Calculated properties

r²SCAN+rVV10 run on cubic NaAgTe (F-43m, #216) finished: magnetic moment = 0.0 μB/atom
DFT-PBE run on orthorhombic thulium cobaltite finished: volume = 10 A^3/atom; vs experiment: volume = 10.13 Å³/atom (diffraction)